* Mo in Im-3m, (110) surface, 17.6 Å film: LDA electron work function 4.86 eV; vs experiment: work function 4.95 eV ((110) face)
* η-AuSn₄ (001) surface in Ccce, 6.5 Å thick film: PBEsol electron work function 4.06 eV